First-principles data

When monoclinic O4 Sc1 Ta1 (P21/c) is calculated with DFT-PBEsol (remark: doubtful: two programs disagree under PBEsol), the orientation-averaged phonon thermal conductivity at room temperature is 8.923 W/(m K) and the lattice thermal conductivity (κxx + κyy + κzz)/3 at room temperature with one isotope per element is 8.926 W/(m K).

When tetragonal Al2 Ga1 N3 (P4/nmm) ((110) in-plane biaxial strain of +1.2%) is calculated with PET-OMat-S+D3(BJ) (machine-learned potential), the orientation-averaged phonon thermal conductivity at room temperature is 15.57 W/(m K), the lattice thermal conductivity κ⊥ (normal to c) at room temperature is 17.33 W/(m K), the lattice thermal conductivity parallel to c (300 K) is 12.04 W/(m K) and the lattice thermal conductivity (κxx + κyy + κzz)/3 at room temperature with one isotope per element is 15.64 W/(m K).

When chalcopyrite CuGaSe2 (I-42d) is calculated with PET-OMAD-S (machine-learned potential), the orientation-averaged phonon thermal conductivity at room temperature is 7.539 W/(m K), the lattice thermal conductivity κ⊥ (normal to c) at room temperature is 7.374 W/(m K), the lattice thermal conductivity parallel to c (300 K) is 7.869 W/(m K) and the lattice thermal conductivity (κxx + κyy + κzz)/3 at room temperature with one isotope per element is 7.612 W/(m K).

We ran DFT-r2SCAN on ZnO (F-43m) (+2.25% shear strain between [001] and [110]) and found that its orientation-averaged phonon thermal conductivity at room temperature is 52.45 W/(m K) and its lattice thermal conductivity (κxx + κyy + κzz)/3 at room temperature with one isotope per element is 58.74 W/(m K). In experiments on unstrained ZnO (wurtzite, P63mc), the thermal conductivity is 0.54 W/(cm K) (approximate value).

When orthorhombic Al1 B1 N2 (Pmc21) ((100) in-plane biaxial strain of -2.4%) is calculated with PET-OMat-S (machine-learned potential), the orientation-averaged phonon thermal conductivity at room temperature is 44.48 W/(m K) and the lattice thermal conductivity (κxx + κyy + κzz)/3 at room temperature with one isotope per element is 45.10 W/(m K).

When rhombohedral As1 P3 (R3) is calculated with PET-OMAD-S (machine-learned potential), the orientation-averaged phonon thermal conductivity at room temperature is 12.83 W/(m K), the lattice thermal conductivity κ⊥ (normal to c) at room temperature is 12.86 W/(m K), the lattice thermal conductivity parallel to c (300 K) is 12.76 W/(m K) and the lattice thermal conductivity (κxx + κyy + κzz)/3 at room temperature with one isotope per element is 12.83 W/(m K).

We ran PET-OMat-S+D3(BJ) (machine-learned potential) on chalcopyrite ZnSnP2 (I-42d) and found that its orientation-averaged phonon thermal conductivity at room temperature is 39.21 W/(m K), its lattice thermal conductivity κ⊥ (normal to c) at room temperature is 39.16 W/(m K), its lattice thermal conductivity parallel to c (300 K) is 39.31 W/(m K) and its lattice thermal conductivity (κxx + κyy + κzz)/3 at room temperature with one isotope per element is 45.27 W/(m K). Measurements on it find a thermal conductivity of 4.2 W/(m K) (polycrystal, 300 K, flash thermal diffusivity).

We ran PET-OMat-S (machine-learned potential) on half-Heusler TiPtGe and found that its orientation-averaged phonon thermal conductivity at room temperature is 21.45 W/(m K) and its lattice thermal conductivity (κxx + κyy + κzz)/3 at room temperature with one isotope per element is 22.16 W/(m K).

We ran DFT-r2SCAN on β-GaN and found that its orientation-averaged phonon thermal conductivity at room temperature is 223.8 W/(m K) and its lattice thermal conductivity (κxx + κyy + κzz)/3 at room temperature with one isotope per element is 323.4 W/(m K). In the lab, GaN (phase not stated) shows a thermal conductivity of 2.1 W/(cm K) (298 K, high-quality single crystal).

We ran PET-OMAD-S (machine-learned potential) on cubic C3 Ge1 Si4 (P-43m) (pressurized to 6 GPa) (remark: metallic, and in good metals electrons carry most of the heat; the lattice part leaves out scattering by electrons, so may be too high) and found that its orientation-averaged phonon thermal conductivity at room temperature is 78.67 W/(m K) and its lattice thermal conductivity (κxx + κyy + κzz)/3 at room temperature with one isotope per element is 95.81 W/(m K).

When zinc-blende AlN (pressurized to 6 GPa) is calculated with DFT-r2SCAN, the orientation-averaged phonon thermal conductivity at room temperature is 362.9 W/(m K) and the lattice thermal conductivity (κxx + κyy + κzz)/3 at room temperature with one isotope per element is 363.7 W/(m K). As measured, AlN (phase not stated) at ambient pressure has a thermal conductivity of 180 W/(m K) (ceramic, sintered with 8% Y2O3, yttrium aluminate second phase).

When InB3N4 (P-43m) (at 12 GPa) is calculated with PET-OMat-S (machine-learned potential), the orientation-averaged phonon thermal conductivity at room temperature is 16.45 W/(m K) and the lattice thermal conductivity (κxx + κyy + κzz)/3 at room temperature with one isotope per element is 16.61 W/(m K).

When orthorhombic Cd1 Mg3 O4 (Imm2) is calculated with DFT-r2SCAN (remark: doubtful: two programs disagree under PBEsol), the orientation-averaged phonon thermal conductivity at room temperature is 10.59 W/(m K) and the lattice thermal conductivity (κxx + κyy + κzz)/3 at room temperature with one isotope per element is 10.82 W/(m K).

When tetragonal Al1 N2 Sc1 (P-4m2) ((001) in-plane biaxial strain of -2%) is calculated with PET-OMat-S+D3(BJ) (machine-learned potential), the orientation-averaged phonon thermal conductivity at room temperature is 102.6 W/(m K), the lattice thermal conductivity κ⊥ (normal to c) at room temperature is 120.1 W/(m K), the lattice thermal conductivity parallel to c (300 K) is 67.58 W/(m K) and the lattice thermal conductivity (κxx + κyy + κzz)/3 at room temperature with one isotope per element is 102.7 W/(m K).

We ran PET-OMat-S (machine-learned potential) on trigonal Ge7 Si9 (P3m1) and found that its orientation-averaged phonon thermal conductivity at room temperature is 53.19 W/(m K), its lattice thermal conductivity κ⊥ (normal to c) at room temperature is 63.08 W/(m K), its lattice thermal conductivity parallel to c (300 K) is 33.41 W/(m K) and its lattice thermal conductivity (κxx + κyy + κzz)/3 at room temperature with one isotope per element is 60.79 W/(m K).

When B5N4P (I-4) (+0.8% uniaxial strain along [001]) is calculated with PET-OMat-S (machine-learned potential), the orientation-averaged phonon thermal conductivity at room temperature is 170.8 W/(m K), the lattice thermal conductivity κ⊥ (normal to c) at room temperature is 169.2 W/(m K), the lattice thermal conductivity parallel to c (300 K) is 174.0 W/(m K) and the lattice thermal conductivity (κxx + κyy + κzz)/3 at room temperature with one isotope per element is 194.5 W/(m K).

When MgBe3Se4 (P-43m) is calculated with DFT-r2SCAN, the orientation-averaged phonon thermal conductivity at room temperature is 30.07 W/(m K) and the lattice thermal conductivity (κxx + κyy + κzz)/3 at room temperature with one isotope per element is 34.28 W/(m K).

When orthorhombic Al4 Ga1 N5 (Immm) (pressurized to 3 GPa) is calculated with PET-OMat-S (machine-learned potential), the orientation-averaged phonon thermal conductivity at room temperature is 23.68 W/(m K) and the lattice thermal conductivity (κxx + κyy + κzz)/3 at room temperature with one isotope per element is 23.80 W/(m K).

We ran PET-MAD-S 1.6 (machine-learned potential) on tetragonal O4 Sn1 Zr1 (P-421m) (2:2 superlattice) and found that its orientation-averaged phonon thermal conductivity at room temperature is 22.47 W/(m K), its lattice thermal conductivity κ⊥ (normal to c) at room temperature is 20.66 W/(m K), its lattice thermal conductivity parallel to c (300 K) is 26.08 W/(m K) and its lattice thermal conductivity (κxx + κyy + κzz)/3 at room temperature with one isotope per element is 23.14 W/(m K).

We ran PET-OMat-S (machine-learned potential) on tetragonal Al3 As1 P2 (I-4m2) ((110) in-plane biaxial strain of +0.5%) and found that its orientation-averaged phonon thermal conductivity at room temperature is 43.01 W/(m K), its lattice thermal conductivity κ⊥ (normal to c) at room temperature is 48.92 W/(m K), its lattice thermal conductivity parallel to c (300 K) is 31.18 W/(m K) and its lattice thermal conductivity (κxx + κyy + κzz)/3 at room temperature with one isotope per element is 43.01 W/(m K).

When alpha-cristobalite-like CO2 (P41212) is calculated with PET-OMat-S (machine-learned potential), the orientation-averaged phonon thermal conductivity at room temperature is 40.07 W/(m K), the lattice thermal conductivity κ⊥ (normal to c) at room temperature is 38.56 W/(m K), the lattice thermal conductivity parallel to c (300 K) is 43.09 W/(m K) and the lattice thermal conductivity (κxx + κyy + κzz)/3 at room temperature with one isotope per element is 40.15 W/(m K).

When Mg3ZnO4 (Pmmm) is calculated with DFT-r2SCAN, the orientation-averaged phonon thermal conductivity at room temperature is 21.25 W/(m K) and the lattice thermal conductivity (κxx + κyy + κzz)/3 at room temperature with one isotope per element is 22.01 W/(m K).

We ran PET-OMAD-S (machine-learned potential) on cubic Mg1 S2 (Pa-3) ((001) in-plane biaxial strain of +2%) and found that its orientation-averaged phonon thermal conductivity at room temperature is 8.302 W/(m K) and its lattice thermal conductivity (κxx + κyy + κzz)/3 at room temperature with one isotope per element is 8.454 W/(m K).

We ran DFT-r2SCAN on trigonal Mg1 O3 Zn2 (P3m1) (pressurized to 5 GPa) and found that its orientation-averaged phonon thermal conductivity at room temperature is 38.97 W/(m K), its lattice thermal conductivity κ⊥ (normal to c) at room temperature is 42.41 W/(m K), its lattice thermal conductivity parallel to c (300 K) is 32.08 W/(m K) and its lattice thermal conductivity (κxx + κyy + κzz)/3 at room temperature with one isotope per element is 42.40 W/(m K).